crystal  symmetry  case  method  result  lab value
BaFe2Se4  I4/m  -  HSE  calculated band gap 1.88 eV  -
hexagonal BN  -  -  a calculation of masses (PBEsol's bands fitted to HSE06's, without spin-orbit coupling)  complexity factor of the electrons in HSE06 7.6; density-of-states mass of the electrons in HSE06 2.41 mₑ; electron mass in HSE06, in the lightest direction 0.45 mₑ; electron mass in HSE06, in the heaviest direction 2.62 mₑ; least vertical distance from the electrons' band to the next, near its edge, in HSE06 1.22 eV; assured complexity factor of the electrons in HSE06 7.6  -
Mg2GeO4  Imma  temperature: 300, bands: hse06, carriers: electrons, doping: 19  phonons at Γ and the response to a field (r²SCAN)  static permittivity, as AMSET was given it 9.3; polar phonon's effective energy 78 meV  -
K2AgP  Cmcm  -  r²SCAN  calculated band gap 1.46 eV  -
TlHF2  I4/mcm  -  r²SCAN  density-of-states mass of the electrons 0.83 mₑ; electron mass in the lightest direction 0.42 mₑ; electron mass in the heaviest direction 0.66 mₑ; electrons' distance to the next band at their edge 1.53 eV; density-of-states mass of the holes 1.18 mₑ; hole mass in the lightest direction 0.95 mₑ  -
RbAuS  Cmcm  -  HSE  calculated least direct gap 3.10 eV; density 5.48 g/cm³; energy above competing phases -28 meV/atom  -
Sr4H4I3Cl  Pmm2  -  r²SCAN+rVV10  density 4.42 g/cm³; cohesive energy 3.39 eV/atom  -
K2PtBi2  Cmcm  -  r²SCAN+rVV10  density 6.93 g/cm³; energy above competing phases 34 meV/atom; cohesive energy 3.00 eV/atom; states at Fermi level 0.60 per eV per atom  -
AcOCl  P4/nmm  -  r²SCAN+rVV10  density 7.26 g/cm³; energy above competing phases -244 meV/atom; cohesive energy 6.26 eV/atom  density 7.23 g/cm³ (tetragonal)
BeMn2Si2O7  P-42_1m  -  r²SCAN  density 3.79 g/cm³; energy above competing phases 69 meV/atom; cohesive energy 5.89 eV/atom  -
RbCaBr3  Pnma  -  r²SCAN  net magnetic moment 0.00 μB/atom  -
NdB6  Pm-3m  -  r²SCAN  formation energy -0.55 eV/atom  formation enthalpy -327 kJ/mol (at 298 K)